Simulation summary

Formula  Symmetry  Case  Method  Remark  Result  experiment
monoclinic Co4RhRu  C2/m  -  PBEsol+DMFT  -  highest long-lived on-site d-electron moment in the paramagnetic (PM) phase 1.285 μ_B; maximum instantaneous local moment of a d shell 1.816 μ_B; quasiparticle mass renormalization 2.813  -
trigonal BiBr6CdK  P312  -  PBEsol  -  heat of formation -1.1 eV atom⁻¹  -
Au2CdPbS3Te  Cm  on the lattice of Ag2CdPbS3Te  r²SCAN  -  computed energy gap 0.0 eV  -
Co3Cu3Al2  Amm2  -  r²SCAN  -  D(E) averaged from about 0.2 eV below to about 0.2 eV above EF 0.645 states/eV per atom; electron spin polarization in an energy window around EF -53.95 %; largest on-site spin moment 1.549 μ_B  -
monoclinic Ag3AuBa3In2  Cm  biaxially strained by -1% in the (100) plane  LDA  -  D(E) averaged from about 0.2 eV below to about 0.2 eV above EF 0.665 states/eV per atom  -
rhombohedral Cd6S2Se5Zn  R3m  biaxially strained by -3.6% in the (0001) plane, cell otherwise fixed  PBEsol  -  hole effective mass (harmonic mean over directions) 0.214 m0; E_strained − E_unstrained 30.55 meV per atom; ⟨σ∥⟩ (tension positive) -5.241 GPa  -
monoclinic As2Ta  C2/m  biaxially strained by -1% in the (001) plane  r²SCAN  -  unit-cell edge length a 9.274 angstrom; unit-cell parameter b 3.388 angstrom; lattice constant c 7.809 angstrom; crystallographic density Dx 10.27 g/cm^3; average nearest-neighbor distance ⟨dNN⟩ 2.588 angstrom; shortest Ta–neighbor distance in the first coordination shell 2.659 angstrom  As2Ta (monoclinic NbAs2-type, C2/m): a = 9.338, b = 3.385, c = 7.757 Å (single crystal, 300 K, single-crystal X-ray diffraction, on the paper's own axes); unstrained As2Ta (NbAs2 type, C2/m): density = 10.34 g/cm³ (X-ray density, X-ray diffraction)
ZrGeO4  Cm  -  LAK  -  heat of formation -2.7 eV atom⁻¹  -
hexagonal Ga2Hf6Ni  P-62m  -  PBEsol  -  heat of formation -0.4 eV atom⁻¹  -
Ti3Co7  C2/m  at 10 GPa  LDA  -  computed energy gap 0.0 eV  -
Zn3InFeO6  R3m  -  PET-OMat-S (machine-learned potential)  -  Hill shear modulus 49.93 GPa; E_Hill 133.8 GPa; elastic stiffness coefficient c11 213.9 GPa; elastic stiffness coefficient c12 121.9 GPa; elastic stiffness coefficient c13 91.38 GPa; elastic stiffness coefficient c33 219.8 GPa  -
hexagonal AgCo7  P-6m2  +1.2% [11-20] uniaxial strain  PBEsol  -  D(E) averaged from about 0.2 eV below to about 0.2 eV above EF 0.741 states/eV per atom; electron spin polarization in an energy window around EF -58.51 %; largest on-site spin moment 1.646 μ_B; E_strained − E_unstrained 1.018 meV per atom; tension-positive uniaxial stress 2.550 GPa  -
tetragonal Bi2NbSi2Zr  P4mm  -  r²SCAN  -  unit-cell edge length a 3.770 angstrom; lattice constant c 8.677 angstrom; crystallographic density Dx 8.864 g/cm^3; average nearest-neighbor distance ⟨dNN⟩ 2.794 angstrom; shortest Si–neighbor distance in the first coordination shell 2.666 angstrom; longest Si–neighbour distance in the first coordination sphere 2.808 angstrom  -
monoclinic O2Si  P2_1/c  biaxially strained by -3% in the (001) plane  PBEsol  -  low-frequency dielectric constant 4  unstrained O2Si (amorphous, fused silica): static permittivity = 3.78
monoclinic Cd4Si2Sr3  C2/m  -  r²SCAN  -  computed energy gap 0.0 eV  -
triclinic AgAuLa2O4  P-1  +2% [010] uniaxial strain  r²SCAN-L  -  CBM effective mass 0.66 m0  -
rhombohedral BaO8Pd4  R-3m  -  r²SCAN-L  doubtful: it includes the strain energy of another functional's geometry  heat of formation -0.9 eV atom⁻¹  -
triclinic BiP4Sb3Se4  P1  -  rVV10  -  mean atomic volume 29 Å³ per atom  -
hexagonal O3PbRh  P6_3/mmc  -  r²SCAN  -  crystallographic density Dx 8.885 g/cm^3; average nearest-neighbor distance ⟨dNN⟩ 2.155 angstrom; unit-cell edge length a 5.558 angstrom; lattice constant c 5.003 angstrom; mean Pb-site bond distance (CN = 12) 2.888 angstrom  -
monoclinic SeTeZr  Cm  -  HSE06+D3(BJ)  -  computed energy gap 0.3 eV  -
trigonal C2Sc3  P-3m1  -  PET-MAD-S 1.6 (machine-learned potential)  doubtful: it relaxed to a cell whose proportions differ from the given one's by over 8%  heat of formation -0.6 eV atom⁻¹  -
LiLuO2  I41/amd  +0.75% biaxial strain in the (110) plane  r²SCAN+D3(BJ)  -  computed min. direct gap 4.415 eV  -
NaAlSe2  I-42d  -  MACE-MPA-0 (machine-learned potential)  -  heat of formation -1.0 eV atom⁻¹  -
orthorhombic HfO5Y2  Cmcm  biaxially strained by -1.2% in the (001) plane  r²SCAN  -  unit-cell edge length a 4.036 angstrom; unit-cell parameter b 11.04 angstrom; lattice constant c 10.90 angstrom; crystallographic density Dx 5.963 g/cm^3; average nearest-neighbor distance ⟨dNN⟩ 2.097 angstrom; shortest Hf–neighbor distance in the first coordination shell 2.006 angstrom  -